How well do first-principles methods describe PtMn3 (Pm-3m)?

Volume. Calculations give 12.07 Å³/atom with PBE, 12.38 Å³/atom with SevenNet-l3i5 (machine-learned potential) and 11.59 Å³/atom with PBEsol. Measurements give 14.08 Å³/atom (diffraction).

Bulk modulus. Calculations give 262.4 GPa with SevenNet-l3i5 (machine-learned potential). In the lab it is 111 GPa.

Lattice constant a. Calculations give 3.641 Å with PBE. Measurements give 3.833 Å (293 K, X-ray powder diffraction) and 3.834 Å (γ', ordered Cu3Au type).